Calculated properties

crystal; space group; system; lab value; method; remark; result
B2 NiAl; -; +1% (001) biaxial strain, out-of-plane dimension fixed; -; GGA-PBE; -; "mean distance to the nearest neighbour 2.522 Å; shortest distance from Al to its first shell of neighbours 2.522 Å; longest distance from Al to its first shell of neighbours 2.522 Å"
ordered CdSe0.5Te0.5; P3m1; -; -; GGA-PBE; -; volume 32.7 Å³ per atom
C; -; freestanding sheet, in-plane strain: +0.8%, biaxial; -; GGA-PBE; doubtful; work function 4.32 eV
Sc2Ge2Te5; P-3m1; -; -; DFT-LDA; -; "elastic constant C13 21.78 GPa; elastic constant C33 61.76 GPa; elastic constant C44 19.96 GPa"
Rb2BrI; P4/mmm; on the lattice of Cs2BrI; -; DFT-LDA; -; "shear modulus (Hill average) 7.71 GPa; Young's modulus (Hill average) 19.64 GPa; elastic constant C11 34.09 GPa; elastic constant C12 4.56 GPa; elastic constant C13 4.86 GPa"
GeSi3C4; P3m1; +0.75% biaxial strain in the (0001) plane; -; GGA-PBEsol; -; static dielectric constant 10.8
Ti2Mo2CN; I-4m2; -; -; DFT-LDA; -; density of states within about 0.2 eV of the Fermi level 0.795 states/eV per atom
ordered TiPtS3.5Se0.5; Cm; -; -; PET-OMat-S (machine-learned potential); -; lowest optical phonon at the zone centre (negative if imaginary) 79.92 cm⁻¹
ZnSnO2; P4mm; -; -; vdW-DF-cx; doubtful; hole mass (harmonic mean over directions) 1.575 m_e
Li2SbNbO6; R-3; -; -; GGA-PBE; -; volume 11.0 Å³ per atom
NbP; I41md; -3% strain along the [110] axis, no transverse cell relaxation; unstrained NbP (I41md): highest zone-centre phonon 391 cm⁻¹ (single crystal, Raman at room temperature); GGA-PBEsol; without LO-TO splitting; highest zone-center phonon frequency 415 cm⁻¹
NiCu4; C2/m; +3% isotropic strain within the (001) plane; -; WC; -; volume 11.2 Å³ per atom